{"formula": "Tl2CeP2S7", "sg": "P21/c", "xc": "DFT (PBEsol)", "enthalpy of formation [eV per atom]": -0.73}
{"formula": "cubic Laves phase HfMo2", "case": "single point on the r2SCAN geometry", "xc": "RPA", "enthalpy of formation [eV per atom]": -0.13, "measured": "formation enthalpy -19.2 kJ/mol (powder, high-temperature direct synthesis calorimetry)"}
{"formula": "Heusler Ni2HfGa", "xc": "revTPSS", "enthalpy of formation [eV per atom]": -0.59}
{"formula": "β′-CuZn", "xc": "DFT (PBE)", "enthalpy of formation [eV per atom]": -0.09, "measured": "formation enthalpy -23.9 kJ/mol"}
{"formula": "AuCu3-type YbIn3", "xc": "r²SCAN+rVV10, corrected for spin-orbit coupling", "enthalpy of formation [eV per atom]": -0.52}
{"formula": "YAuGe", "sg": "P6_3mc", "xc": "HSE06+D3", "enthalpy of formation [eV per atom]": -0.99}
{"formula": "Cs2AgVS4", "sg": "Fddd", "xc": "DFT (PBE)", "enthalpy of formation [eV per atom]": -1.01}
{"formula": "NaCl-type YbP", "xc": "AM05", "enthalpy of formation [eV per atom]": -1.21}
{"formula": "K3GdF6", "sg": "P2_1/c", "xc": "revPBE", "enthalpy of formation [eV per atom]": -3.22}
{"formula": "BiO(IO3)", "sg": "Pca2_1", "xc": "optB86b-vdW", "enthalpy of formation [eV per atom]": -0.89}
{"formula": "CsCl-type TiRu", "xc": "RPBE", "enthalpy of formation [eV per atom]": -0.74, "measured": "formation enthalpy -154 kJ/mol (by calorimetry)"}
{"formula": "La2O2(SO4)", "sg": "C2/c", "xc": "r2SCAN meta-GGA", "enthalpy of formation [eV per atom]": -2.97}
{"formula": "Ba2SmInSe5", "sg": "Cmc21", "xc": "DFT (PBEsol)", "enthalpy of formation [eV per atom]": -1.65}
{"formula": "tetragonal TlInTe2", "sg": "I4/mcm", "xc": "optB86b-vdW", "enthalpy of formation [eV per atom]": -0.35}
{"formula": "EuBiW2O9", "sg": "Pnma", "xc": "HSE06+D3", "enthalpy of formation [eV per atom]": -2.19}
{"formula": "SmPd2Al3", "sg": "P6/mmm", "xc": "vdW-DF2", "enthalpy of formation [eV per atom]": -0.81}
{"formula": "perite PbBiO2Cl", "xc": "r²SCAN+D3", "enthalpy of formation [eV per atom]": -1.48}
{"formula": "D024 HfPd3", "sg": "P6_3/mmc", "xc": "PET-MAD (a learned potential that was trained on r²SCAN), at its own relaxed structure and not DFT's", "enthalpy of formation [eV per atom]": -0.87, "measured": "formation enthalpy -354 kJ/mol (powder, direct synthesis calorimetry)"}
{"formula": "YGa", "sg": "Cmcm", "xc": "revTPSS", "enthalpy of formation [eV per atom]": -0.74, "measured": "formation enthalpy -140 kJ/mol, or -0.74 eV/atom (powder, high-temperature direct synthesis calorimetry)"}
{"formula": "Ti5Ge3", "sg": "P63/mcm", "xc": "r²SCAN+rVV10", "enthalpy of formation [eV per atom]": -0.77, "measured": "formation enthalpy -558.4 kJ/mol (powder, 298 K, Knudsen effusion mass spectrometry)"}
{"formula": "CaWO4", "sg": "I41/a", "xc": "HSE06 hybrid DFT", "enthalpy of formation [eV per atom]": -2.67, "measured": "formation enthalpy -392.5 kcal/mol (298 K)"}
{"formula": "Mn4Nb2O9", "sg": "P-3c1", "xc": "BLYP", "enthalpy of formation [eV per atom]": -2.14}
{"formula": "Th3P4-type Zr3N4", "xc": "RPBE", "enthalpy of formation [eV per atom]": -1.29}
{"formula": "langbeinite Tl2Cd2(SO4)3", "xc": "BEEF-vdW", "enthalpy of formation [eV per atom]": -1.34}
{"formula": "Pt2B", "sg": "P6_3/mmc", "xc": "SCAN", "enthalpy of formation [eV per atom]": -0.23}
{"formula": "A15 Cr3Ga", "sg": "Pm-3n", "xc": "DFT (PBEsol)", "enthalpy of formation [eV per atom]": -0.08, "measured": "formation enthalpy -47.2 kJ/mol, or -0.1223 eV/atom (powder, 298 K, direct synthesis calorimetry)"}
{"formula": "MoPt2-type VPt2", "sg": "Immm", "xc": "DFT (PBE)", "enthalpy of formation [eV per atom]": -0.56, "measured": "formation enthalpy -111.6 kJ/mol (direct synthesis calorimetry at 1473 K)"}
{"formula": "TiS3", "sg": "P21/m", "xc": "optB88-vdW", "enthalpy of formation [eV per atom]": -1.10}
{"formula": "CdIn2S4", "sg": "Fd-3m", "xc": "revTPSS", "enthalpy of formation [eV per atom]": -0.62}
{"formula": "celestine (SrSO4)", "sg": "Pnma", "xc": "r²SCANh", "enthalpy of formation [eV per atom]": -2.44, "measured": "formation enthalpy -1453.1 kJ/mol (298 K)"}
{"formula": "Heusler Cu2NiSn", "xc": "r²SCAN+rVV10", "enthalpy of formation [eV per atom]": 0.05, "measured": "Cu2NiSn (alloy, Fm-3m): formation enthalpy -56.39 kJ/mol (298 K, tin solution drop calorimetry)"}
{"formula": "Ru2MnGe", "sg": "Fm-3m", "xc": "MS2", "enthalpy of formation [eV per atom]": -0.40}